First-principles data

| compound | space group | theory | result | experimental value |
|---|---|---|---|---|
| UMoB₄ | #55 | r2SCAN | calculated density 9.87 g cm⁻³; density of states at the Fermi level 0.47 per eV per atom | - |
| NaNi3O6 | Cm | r2SCAN+rVV10 | bulk modulus 78 GPa | - |
| RbSrAlF6 | P3m1 | HSE06 | magnetic moment 0.00 Bohr magnetons per atom | - |
| K₂MnS₂ | #72 | r2SCAN+rVV10 | maximum local magnetic moment 4.03 Bohr magnetons; μ_0M 0.00 T; energy gain of the FM state over the most stable alternative spin configuration -215 meV per magnetic atom | ordered moment = 2.279 μB (orthorhombic K2MnS2 type, single crystal, for Mn, 4 K, single-crystal neutron diffraction) |
| GdPdAgIn | #216 | r2SCAN | bulk modulus 95 GPa | - |
| Rh₂FeSn | #225 | r2SCAN | magnetic moment 0.00 Bohr magnetons per atom | Rh2FeSn (I4/mmm): saturation moment per atom = 0.925 μB |
| TiFeOsGe | #216 | r2SCAN | magnetic moment 0.00 Bohr magnetons per atom | - |
| Al₂O₂ClF | #11 | vdW-DF-cx | V/N 13.4 A^3/atom | - |